LiPd2Sn (space group Fm-3m) by PET-OMAD-S (machine-learned potential) (remark: without LO-TO splitting) -> highest zone-center phonon 358 cm⁻¹
B2 MgAg (space group Pm-3m), at 15 GPa by DFT (PBEsol) (remark: without LO-TO splitting) -> highest zone-center phonon 271 cm⁻¹
Ta2RuAg (space group I4/mmm) by r2SCAN meta-GGA (remark: without LO-TO splitting) -> highest zone-center phonon 209 cm⁻¹
cubic potassium metatantalate, -4.5% uniaxial strain along [001] by DFT (PBEsol) (remark: without LO-TO splitting) -> highest zone-center phonon 712 cm⁻¹; vs measured: unstrained KTaO3 (Pm-3m): highest zone-centre phonon = 543 cm⁻¹ (powder, 300 K, infrared reflectivity)